Crystal  Symmetry  Functional  Remark  Calculated band gap [eV]  experiment
Pb2Hg2Te3Se  Fmm2  HSE06  -  0.53  -
WSSe  P3m1  GFN1-xTB (tight binding)  doubtful: it relaxed to a cell whose proportions differ from the given one's by over 8%  1.16  WSSe (P3m1): optical gap = 1.9 eV (film, 1 layer, 0 K, photoluminescence)
Y2CS  R3m  PBEsol0  -  1.72  -
HfV3S6  R-3  HSE06  -  1.34  -